* In$_2$Ga$_3$P$_4$As (R3m, No. 160): HSE06 computed electronic band gap 1.03 eV
* SrCaHf$_2$N$_4$ (P4mm, No. 99): r2SCAN computed electronic band gap 2.07 eV
* zinc-blende ZnS: HSE06 computed electronic band gap 3.39 eV [experimental value: band gap 3.68 eV (zincblende, 300 K)]
* InAlN$_2$ (Pmn2$_1$, No. 31), under uniaxial strain of -0.8% in the [010] direction: DD-r2SCANH computed electronic band gap 2.59 eV [experimental value: Al0.5In0.5N (alloy, wurtzite, P63mc): optical gap 2.56 eV (film, sputtered on sapphire, degenerate n-type 10^20-10^21 cm-3, Burstein-Moss shifted)]
* TiO$_2$ (C2/m, No. 12): DD-r2SCANH computed electronic band gap 4.34 eV [experimental value: TiO2 (phase not stated): band gap 3.2 eV]
* ICl (Cm, No. 8): DD-PBE0 computed electronic band gap 2.96 eV
* MgY$_4$Se$_7$ (Cm, No. 8), under uniaxial strain of +1% in the [010] direction: PBEsol computed electronic band gap 0.60 eV
* ZrNi4Zn (F-43m): PBEsol+DMFT computed electronic band gap 0.00 eV
* Cd3Al2Te6 (R3), on the lattice of Zn3Al2Te6: HSE06 computed electronic band gap 2.27 eV
* cassiterite (SnO$_2$), (100) plane strained biaxially by +0.75%: ωB97X computed electronic band gap 7.72 eV [experimental value: SnO2 (P42/mnm): band gap 3.6 eV (n-type)]
* AgLaYAl (F$\bar{4}$3m, No. 216), same cell size and shape as MgLaYAl: MS1 computed electronic band gap 0.00 eV
* Y3GaN (Pm-3m), +1.6% uniaxial strain along [001]: HSE06 computed electronic band gap 0.00 eV
* In$_2$Al$_2$AsSb$_3$ (Pmm2, No. 25): r2SCAN+D3(BJ)-ATM computed electronic band gap 0.75 eV
* MgSn2S2Se (I4/mmm), on the lattice of MgPb2S2Se: PBE0 computed electronic band gap 1.76 eV
* Ca$_2$Y$_4$SO$_7$ (R3m, No. 160), same cell size and shape as Ca$_2$In$_4$SO$_7$: PBEsol computed electronic band gap 3.24 eV
* InSe (Pnnm, No. 58): GW (G0W0@r2SCAN) computed electronic band gap 1.65 eV [experimental value: InSe (phase not stated): band gap 1.2 eV (approximate)]
* As4Se5 (P21/m), at 1.5 GPa: rSCAN computed electronic band gap 1.21 eV
* La2Cr2O3Se2 (I4/mmm), on the lattice of La2Cr2O3S2: HSE06 (remark: doubtful) computed electronic band gap 0.82 eV
* InSn (Fddd, No. 70): HISS computed electronic band gap 0.00 eV [experimental value: InSn (phase not stated): band gap 0 eV (a metal, no gap)]
* Ti$_2$AgZnGa$_2$ (P$\bar{6}$m2, No. 187), at p = 12 GPa: r2SCAN+SOC computed electronic band gap 0.00 eV
* Ba$_2$CuPdGe$_6$ (Amm2, No. 38): PBEsol computed electronic band gap 0.00 eV
* InGaSe2 (Cm): rSCAN computed electronic band gap 0.88 eV
* K$_2$TeCl$_4$ (I4/mmm, No. 139): PBE0 computed electronic band gap 3.83 eV
* Sb2O3 (P21/c), -3.6% biaxial strain in the (010) plane: GW (G0W0@HSE06) computed electronic band gap 3.63 eV [experimental value: unstrained Sb2O3 (Fd-3m): optical gap 4.0 eV (roughly, for indirect transitions, at an unstated temperature, by optical measurements)]